Calculated properties

AlNi6Fe5 (Immm, no. 71) by r2SCAN => DOS near E_F (about ±0.4 eV) 0.584 states/eV per atom, near-E_F spin polarization -48.34 %, largest local magnetic moment (spin contribution) 2.942 μ_B
Rb2NiBr5 (I4mm) by PBE0-1/3 => total magnetic moment per atom 0.12 Bohr magnetons per atom
NiV3 (Pm-3n, no. 223), -2% uniaxial strain along [111] by PBEsol => cell volume per atom 12.2 Å³ per atom
Rb2SCl4Br2 (I4/mmm, no. 139) by PBEsol => heat of formation -1.06 eV/atom
Fe2Li6CuAg (Cm), on the lattice of Fe2Pd6CuAg by LDA => total magnetic moment per atom 0.48 Bohr magnetons per atom
Al5Ni3Pt2 (P2/m, no. 10), -1.2% uniaxial strain along [001] by PET-OMat-S (machine-learned potential) => cell volume per atom 13.1 Å³ per atom
HgMg2S2Te (P3m1), +1% uniaxial strain along [0001] by r2SCAN => strain energy 0.531 meV per atom, uniaxial stress (tension positive) 0.634 GPa
ZnPb3SSe3 (Amm2, no. 38), at 2 GPa by HSE06 => cell parameter a 4.193 Å, cell parameter along the b axis 11.43 Å, unit-cell parameter c 8.866 Å, crystal density 7.473 g/cm³, mean nearest-neighbour (NN) spacing 2.649 Å, shortest Pb–neighbor distance in the first coordination shell 2.743 Å
PbAu (P63/mmc, no. 194) by HSE06 => bulk modulus 67 GPa
ordered Hg0.25Zn0.75Se0.25Te0.75 (Amm2, no. 38) by r2SCAN => heat of formation -0.48 eV/atom
CuCoCaSi2 (I-4m2, no. 119) by HSE06 => lowest zone-centre optic mode frequency (negative when imaginary) 153.5 cm⁻¹
AlGa5As4Sb2 (P3m1, no. 156), -2.4% biaxial strain in the (0001) plane by PET-OMat-S (machine-learned potential) => strain energy 12.16 meV per atom, half-trace of the in-plane stress tensor (compression negative) -3.231 GPa
Ga2Sb4N3P3 (P3m1, no. 156) by PET-OMat-S (machine-learned potential) (remark: doubtful: it includes the strain energy of another functional's geometry) => heat of formation 0.25 eV/atom
Si5Ge6C (P3m1, no. 156), +1.5% uniaxial strain along [0001] by PET-OMat-S (machine-learned potential) => cell volume per atom 20.6 Å³ per atom
L12 Al3U, +2.25% uniaxial strain along [001] by SevenNet-0 (machine-learned potential) (remark: not the ground state) => cell volume per atom 19.5 Å³ per atom; vs measured: unstrained Al3U (Pm-3m): volume = 19.23 Å³/atom (diffraction)
PdIrSr (Imma, no. 74) by r2SCAN => DOS near E_F (about ±0.2 eV) 0.520 states/eV per atom, polycrystalline shear modulus in the Voigt-Reuss-Hill approximation 51.75 GPa, modulus of elasticity (Hill average) 136.1 GPa, Poisson's ratio (Hill) 0.315, longitudinal wave velocity of the polycrystalline aggregate 4.181 km/s, polycrystalline shear wave velocity 2.175 km/s